LaYbO$_3$ (Pnma) was studied in DFT-PBEsol, where its average volume per atom equals 14 Å3/atom. Experiment gives LaYbO3 (Pna21) a volume of 14.65 Å³/atom (diffraction).
A (100) film of CrB (about 9 Å thick, with Ta for the outermost Cr) was studied in DFT-PBEsol, where its avg. NN distance r$_{NN}$ equals 1.948 Å, its vertical distance between the top and bottom atoms equals 7.624 Å and its nearest-neighbour distance from a substitution site to the rest of the slab equals 2.263 Å.
The (110) surface plane of Al$_2$NP (Pmc2$_1$) (t$_{film}$ = 6.0 Å) was studied in DFT-PBEsol, where its surface energy per unit area equals 1.0 J/m^2.
Within DFT-HSE06, the (001) surface plane of CrAsTe (P2$_1$3) (t$_{film}$ = 12.5 Å) is found to have a largest local spin magnetic moment μ$_{spin}$ of 3.264 μB.
Within HSE12, the (010) surface of La3In2Ga2 (C2/m) (8.3 Å film) (remark: doubtful: it includes the strain energy of another functional's geometry) is found to have a surface energy per unit area of 1.0 J/m^2.
Ge-site Pd in orthorhombic MgGeN$_2$ (Pna2$_1$) (1/8 substitution) was studied in DFT-HSE06 (remark: doubtful: it includes the strain energy of another functional's geometry), where its substitutional energy equals 6.1 eV.
Within vdW-DF2, neutral K on the Pb site in KPbP (P6$_3$mc) (relative to the pure elements, supercell of 24 atoms) (remark: doubtful: it includes the strain energy of another functional's geometry) is found to have a formation enthalpy of 1.2 eV.
Within DFT-PBEsol, a neutral Ni vacancy (site 4 of 5) in TaNi14Zn (P4/mmm) (32-atom cell) is found to have a density of states within about 0.4 eV of the Fermi energy of 1.346 states/eV per atom, a spin polarisation near the Fermi level of -38.71 %, a net spin magnetization integrated over the cell of 9.764 μB and a largest local spin magnetic moment μ$_{spin}$ of 0.698 μB.
B-site Ga (next to 3 As and 1 P) in In$_3$B$_3$P$_5$As (P3m1) (1/9 substitution) was studied in r²SCAN+SOC, where its density of states within about 0.4 eV of the Fermi energy equals 0.069 states/eV per atom.
Within MS1, Fe5Co3B4 (Cm) is found to have a density of states within about 0.4 eV of the Fermi energy of 0.502 states/eV per atom, a spin polarisation near the Fermi level of -37.65 % and a largest local spin magnetic moment μ$_{spin}$ of 2.582 μB.
Within PBEsol+DMFT, a neutral Fe-on-Co antisite in Ti2FeCoSb2 (I-42d) (24-atom cell) is found to have a largest paramagnetic-state d-shell local moment at long times of 1.080 μB and a largest instantaneous d-shell moment m$_{inst}$ of 1.901 μB.
Within PET-OMat-S (machine-learned potential), a neutral Al vacancy (5-fold site) in Ca$_2$Au$_4$InAl$_3$ (P$\bar{4}$m2) (relative to the pure elements, supercell of 30 atoms) is found to have a formation enthalpy of 1.2 eV.
Within DFT-HSE06, HfGeS (P4/nmm) is found to have a density of states within about 0.2 eV of the Fermi energy of 0.136 states/eV per atom.
Within DFT-HSE06, RuFe$_2$Al$_3$ (P4/mmm) is found to have a density of states within about 0.2 eV of the Fermi energy of 0.342 states/eV per atom, a spin polarisation near the Fermi level of -17.81 % and a largest local spin magnetic moment μ$_{spin}$ of 2.510 μB.
Within DFT-HSE06, Cs$_2$PtI$_2$Br$_2$ (Pmm2) is found to have an incompressibility of 8 GPa.
Cu$_2$CdSnTe$_4$ (I$\bar{4}$2m) was studied in M06-HF (remark: doubtful), where its theoretical maximum bandgap in the neighbourhood of the Fermi energy equals 5.478 eV.
Si-site Ga (next to 5 Ir and 4 Ta) in TaIrSi (P2$_1$/m) (1/12 substitution) was studied in DFT-HSE06, where its density of states within about 0.4 eV of the Fermi energy equals 0.277 states/eV per atom.
N-site P (6-fold site) in SrHf$_3$N$_4$ (P6$_3$/mmc) (1/24 substitution) was studied in DFT-r2SCAN, where its lattice parameter along the a axis equals 3.280 Å, its cell parameter along the c axis equals 22.46 Å, its doped-site bond distance d$_{avg}$, averaged over the 6 nearest neighbours equals 2.482 Å and its per-atom volume change ΔV/V$_0$ equals 2.283 %.
BaHfSe3 (P-1) was studied in DFT-PBEsol, where its formation energy per atom equals -1.6 eV per atom.
A neutral Ga vacancy in ScTi$_2$Ga$_4$ (I4/mmm) (relative to the pure elements, supercell of 28 atoms) was studied in DFT-PBEsol, where its formation enthalpy equals 2.4 eV.
Within PET-OMat-S (machine-learned potential), CaMgSb (I4/mmm) is found to have a single-crystal elastic constant C44 of 24.00 GPa, a Poisson's ratio (Hill) of 0.223, a longitudinal sound velocity v$_l$ (polycrystalline) of 4.579 km s⁻¹, a polycrystalline shear wave velocity of 2.736 km s⁻¹ and a Debye temperature from elastic constants of 300.6 K.
The (11$\bar{2}$0) surface plane of K$_2$AgAuTe$_2$ (P$\bar{6}$m2) (t$_{film}$ = 7.0 Å) was studied in WC, where its electron affinity χ equals 2.7 eV.
Within r²SCAN+rVV10, P substituting for Se (site 1 of 2) in CdSe (Pmmn) (1 in 12) is found to have a substitutional energy of 2.2 eV.
The neutral O self-interstitial in Sr$_2$CuP$_2$O$_8$ (C2/m) (26 atoms/cell) was studied in DFT-r2SCAN (remark: not the ground state), where its net spin magnetization integrated over the cell equals 2 μB and its largest local spin magnetic moment μ$_{spin}$ equals 0.708 μB.
Within r²SCAN+SOC, the (10$\bar{1}$0) surface plane of ScCuIn (P$\bar{6}$2m) (t$_{film}$ = 19.0 Å) (remark: doubtful) is found to have a density of states within about 0.2 eV of the Fermi energy of 0.464 states/eV per atom.
Within DFT-HSE06, the (100) surface plane of AuAg$_2$Sn (I$\bar{4}$m2) (t$_{film}$ = 8.6 Å) is found to have a theoretical band-gap energy of 0.0 eV.
Within DFT-r2SCAN, a neutral Cr interstitial in CrCdO6I (P312) (27-atom cell, from the pure elements) (remark: not the ground state; doubtful) is found to have a formation enthalpy of -1.4 eV.
The (110) surface plane of Ag$_2$O$_3$ (Fdd2) (t$_{film}$ = 4.0 Å) was studied in DFT-PBEsol, where its surface energy per unit area equals 1.5 J/m^2.
Within DFT-HSE06, Cu-site Ni in La$_3$Cu$_2$Zn$_7$ (C2/m) (1/6 substitution) is found to have a substitutional energy of 0.0 eV.
Within DFT-PBEsol, V$_6$Co$_5$Ir (Immm) is found to have a density ρ of 9.111 g cm⁻³, an avg. NN distance r$_{NN}$ of 2.471 Å, a lattice parameter along the a axis of 4.085 Å, a b of 5.775 Å, a cell parameter along the c axis of 12.25 Å and an average distance from V to its 14 nearest neighbors of 2.667 Å.
Within HSEsol, neutral In on the Ga site (site 1 of 2) in InGa$_4$AlN$_6$ (R3) (24 atoms/cell) is found to have a theoretical maximum bandgap in the neighbourhood of the Fermi energy of 2.827 eV and a theoretical occupied-unoccupied gap of 2.827 eV.
The (100) surface plane of CdSnWO$_6$ (P4$_2$nm) (t$_{film}$ = 9.7 Å) was studied in DFT-PBEsol, where its theoretical band-gap energy equals 2.3 eV.